Compound, Space group, Functional, Volume [Å³/atom], lab value
rhombohedral BaTiO3, R3m, PET-OMAD-S (machine-learned potential), 12.8, volume 12.84 Å³/atom (diffraction)